DFT results

According to r2SCAN+rVV10, tetragonal Ta3Cu2 (I4/mmm) has a volume of 15.4 Å³ per atom.

At the hybrid DFT (HSE06) level, Y2C3N6 (R-3c) shows a volume of 16.2 Å³ per atom.

According to DFT (r2SCAN), La3V2O7 (I4/mmm) (remark: not the ground state) has a volume of 13.0 Å³ per atom.

At the DFT (r2SCAN) level, α-PbO2-type GeO2 (Pbcn) shows a volume of 9.2 Å³ per atom. When GeO2 (P42/mnm) is measured, the volume is 9.23 Å³/atom (diffraction).